First-principles data

Task: estimate the DFT-PBEsol result for Mg2Ni10AsP3 (space group C2).
Answer: atomic volume 12.2 Å³/atom

Q: What does DFT-r2SCAN give for PbO2 (space group Pnma, #62)?
A: The atomic volume is 13.3 Å³/atom.
As measured, PbO2 (P42/mnm) has a volume of 13.87 Å³/atom (diffraction).

Q: What does DFT-PBEsol give for the (11-20) surface of InAlBP3 (space group P3m1) (3.7 Å film)?
A: The specific surface energy is 0.42 J m⁻².

Task: estimate the DFT-r2SCAN result for SrZnCl4 (space group C2/c).
Answer: calculated widest gap in the density of states around E_F 5.297 eV and calculated E_LUMO − E_HOMO 5.297 eV

Task: estimate the DFT-HSE06 result for rhenium substituting for lithium in antifluorite Li2O (3.85% Re substitution).
Answer: cell length a 4.677 angstrom, mean distance between the dopant and its 4 nearest neighbours 2.192 angstrom and ΔV_atom/V_atom 7.208 %

Q: What does DFT-HSE06 give for EuHBr(100) (space group P4/nmm, #129) (10.1 Å thick)?
A: The ionization energy is 3.69 eV.

Task: estimate the MACE-MPA-0 (machine-learned potential) result for Ga5AlN3Sb3 (space group Cm, #8).
Answer: incompressibility 57 GPa

Task: estimate the MS-PBEl result for the (110) surface of VMn2Co (space group Fm-3m) (8.0 Å film) (remark: doubtful).
Answer: magnetic moment per atom 1.37 Bohr magnetons per atom

Task: estimate the HISS result for Zr6N5(110) (space group C2/m, #12) (4.6 Å thick).
Answer: mean density of states in a window of roughly ±0.2 eV centred on E_F 0.482 states/eV per atom

Q: What does SCAN+rVV10 give for a neutral missing selenium atom in TeSe2 (space group C2, #5) (24-site supercell, μ_Te at the Te-rich limit) (remark: doubtful: it includes the strain energy of another functional's geometry)?
A: The formation energy E_f is 1.12 eV.

Task: estimate the LAK result for nitrogen substituting for carbon (next to 1 Si and 3 Ti) in Ti2SiMoC4 (space group P3m1, #156) (site fraction 1/16) (remark: doubtful: it includes the strain energy of another functional's geometry).
Answer: substitution energy E_sub -2.55 eV

Task: estimate the DFT-r2SCAN result for iodine substituting for chlorine (12-fold site) in Ba2SrCl6 (space group P-62m, #189) (site fraction 1/36).
Answer: substitution energy E_sub 1.77 eV